Calculated properties

In experiments on NaOH (P21/m), the volume is 10.98 Å³/atom (diffraction). DFT-PBEsol predicts that monoclinic NaOH [P21/m] has a volume of 10 Å3/atom.